Q: What does MACE-MPA-0 (machine-learned potential) give for nickel titanium silicide (Ni4TiSi3) [Cmm2]?
A: The volume per atom is 11.9 Å^3/atom.

Task: estimate the rev-vdW-DF2 result for InB3N2P2 [Pmm2].
Answer: volume per atom 14.1 Å^3/atom

As measured, InTaO4 (P2/c) has a volume of 11.98 Å³/atom (diffraction).
Task: estimate the mBEEF result for InTaO4 [Cmcm].
Answer: volume per atom 15.0 Å^3/atom

Task: estimate the r²SCAN result for HfMn2Ni9 [P4/mmm] (-0.75% uniaxial strain along [100]).
Answer: volume per atom 11.7 Å^3/atom

Q: What does vdW-DF2 give for ZrHf4BN4 [I4/m]?
A: The volume per atom is 12.9 Å^3/atom.

Task: estimate the HISS+SOC result for the Ti-Nb compound TiNb [Pmmn].
Answer: volume per atom 17.5 Å^3/atom

Task: estimate the PBEsol result for hafnium germanide (Hf3Ge2) [P4/mbm] (-2.4% biaxial strain in the (001) plane).
Answer: volume per atom 17.9 Å^3/atom

Task: estimate the PET-OMat-S (machine-learned potential) result for Ba2FePbO6 [Fm-3m] (at 6 GPa) (remark: not the ground state).
Answer: volume per atom 13.9 Å^3/atom

Task: estimate the PET-OMat-S+D3(BJ) (machine-learned potential) result for C6H14Te5 [C2] (at 3 GPa).
Answer: volume per atom 11.6 Å^3/atom

Task: estimate the PBE0 result for CsRbCu2F6 [I422] (at 6 GPa).
Answer: volume per atom 14.0 Å^3/atom

Task: estimate the PBEsol result for calcium cadmium copper oxide (CaCdCu4O6) [Pmm2] (+0.5% biaxial strain in the (001) plane).
Answer: volume per atom 12.0 Å^3/atom

Q: What does MACE-MPA-0 (machine-learned potential) give for barium gold nitride (Ba2AuN) [Cmcm] (-2% biaxial strain in the (001) plane)?
A: The volume per atom is 27.9 Å^3/atom.

Task: estimate the HSE06 result for BiTlSTe [R3m].
Answer: volume per atom 31.4 Å^3/atom

Q: What does HSE06 give for strontium calcium hafnium oxide (Sr3Ca3HfO8) [C2/m] (+2% uniaxial strain along [001])?
A: The volume per atom is 16.1 Å^3/atom.

Task: estimate the PBEsol result for HgNb4C2As [P-6m2].
Answer: volume per atom 14.7 Å^3/atom

Experiment gives C3H6Cl6Si3 (P-1) at ambient pressure a volume of 17.37 Å³/atom (293 K, diffraction).
Task: estimate the rVV10 result for C3H6Cl6Si3 [P-1] (at 1 GPa).
Answer: volume per atom 15.4 Å^3/atom

When LaOF (P4/nmm) is measured, the volume is 16.32 Å³/atom (diffraction).
Q: What does PET-OMat-S (machine-learned potential) give for tetragonal LaOF [P4/nmm]?
A: The volume per atom is 16.3 Å^3/atom.

Task: estimate the SCAN result for zirconium titanium tantalum nitride (ZrTiTa2N4) [Pmm2].
Answer: volume per atom 10.6 Å^3/atom

As measured, ScAlO3 (Pnma) has a volume of 9.30 Å³/atom (293 K, diffraction).
Task: estimate the PBEsol result for scandium aluminum oxide (ScAlO3) [R-3c].
Answer: volume per atom 9.4 Å^3/atom

Q: What does SevenNet-0+D3(BJ) (machine-learned potential) give for barium aluminum niobium oxide (Ba2AlNbO6) [Fm-3m]?
A: The volume per atom is 12.9 Å^3/atom.

Measurements on CO2 (Pa-3) at ambient pressure find a volume of 14.82 Å³/atom (150 K, diffraction).
Q: What does r2SCAN+D3(BJ) give for CO2 [P42/mnm] (at 1 GPa)?
A: The volume per atom is 12.9 Å^3/atom.

Task: estimate the HSE06+D3(BJ) result for C18H12Br4 [P-1] (at 6 GPa).
Answer: volume per atom 9.7 Å^3/atom

Q: What does PET-OMat-S (machine-learned potential) give for scandium copper carbide (Sc2CuC2) [C2/m] (-1% uniaxial strain along [001]) (remark: doubtful: it relaxed to a cell whose proportions differ from the given one's by over 8%)?
A: The volume per atom is 13.5 Å^3/atom.

Task: estimate the r²SCAN result for Zr4HfCrN6 [C2/m].
Answer: volume per atom 12.9 Å^3/atom